First-principles data

| Formula | Symmetry | experiment | Functional | Remark | Result |
|---|---|---|---|---|---|
| Mn2Fe2Se5 | P-4 | - | r2SCAN | - | maximum local magnetic moment 3.81 μ_B; magnetisation μ_0M 0.00 T |
| Cs2CuMoF6 | Fm-3m | - | r2SCAN+U | the magnetic order is undecided | maximum local magnetic moment 1.78 μ_B; magnetisation μ_0M 0.00 T; energy change from FM to the most stable non-FM ordering 0.0 meV per magnetic atom |
| TlRuO3 | R-3c | - | r2SCAN | - | maximum local magnetic moment 1.35 μ_B; magnetisation μ_0M 0.00 T; energy change from FM to the most stable non-FM ordering -253 meV per magnetic atom |
| Ba3Ni4O12 | P-6m2 | - | r2SCAN | - | maximum local magnetic moment 0.35 μ_B; magnetisation μ_0M 0.09 T; spin polarization ratio at the Fermi energy (absolute value) 98 %; energy change from FM to the most stable non-FM ordering 5 meV per magnetic atom |
| TiCo2Pd | P4/mmm | - | r2SCAN | - | maximum local magnetic moment 1.50 μ_B; magnetisation μ_0M 0.41 T; spin polarization ratio at the Fermi energy (absolute value) 86 % |
| MgFeCl4 | Fdd2 | - | r2SCAN+U | - | maximum local magnetic moment 3.63 μ_B; magnetisation μ_0M 0.00 T; energy change from FM to the most stable non-FM ordering -12 meV per magnetic atom |
| NaNiO2 | Pna21 | NaNiO2 (monoclinic Jahn-Teller distorted layered structure, C2/m): ordered moment 1 μB (powder, for Ni, neutron diffraction) | r2SCAN+U | - | maximum local magnetic moment 1.84 μ_B; magnetisation μ_0M 0.00 T; energy change from FM to the most stable non-FM ordering -140.5 meV per magnetic atom |
| GdTh2OsSb2 | P63/mmc | - | r2SCAN+rVV10 | - | maximum local magnetic moment 7.13 μ_B; magnetisation μ_0M 0.52 T; spin polarization ratio at the Fermi energy (absolute value) 15 %; energy change from FM to the most stable non-FM ordering 12 meV per magnetic atom |
| RbTiCl3 | C2/c | - | r2SCAN+U+rVV10 | - | maximum local magnetic moment 1.48 μ_B; magnetisation μ_0M 0.00 T; energy change from FM to the most stable non-FM ordering -95 meV per magnetic atom |
| KCrPO4 | C2/c | - | PBEsol | - | maximum local magnetic moment 2.90 μ_B; magnetisation μ_0M 0.00 T; energy change from FM to the most stable non-FM ordering -24 meV per magnetic atom |
| KVWF6 | Cm | - | r2SCAN+U | - | maximum local magnetic moment 2.27 μ_B; magnetisation μ_0M 0.00 T; energy change from FM to the most stable non-FM ordering -53 meV per magnetic atom |
| Ca2InCr3O8 | R-3m | - | r2SCAN+U | - | maximum local magnetic moment 2.50 μ_B; magnetisation μ_0M 0.00 T; energy change from FM to the most stable non-FM ordering -2 meV per magnetic atom |
| Co3O2(BO3) | P2/m | Co3O2(BO3) (Pbam): ordered moment 3.8 μB (for Co, the largest of four cobalt sites, at a low temperature, by neutron diffraction) | r2SCAN+U | - | maximum local magnetic moment 2.58 μ_B; magnetisation μ_0M 0.42 T; energy change from FM to the most stable non-FM ordering -15 meV per magnetic atom |
| LiOsWO6 | R3 | - | r2SCAN+rVV10 | - | maximum local magnetic moment 1.13 μ_B; magnetisation μ_0M 0.00 T; energy change from FM to the most stable non-FM ordering -156 meV per magnetic atom |
| LiCa2FeN2 | P42/mcm | - | HSE06 | - | maximum local magnetic moment 2.55 μ_B; magnetisation μ_0M 0.00 T |
| VFe5AlSi | P4/nmm | - | PBE | - | maximum local magnetic moment 2.51 μ_B; magnetisation μ_0M 0.53 T; spin polarization ratio at the Fermi energy (absolute value) 54 %; energy change from FM to the most stable non-FM ordering 79 meV per magnetic atom |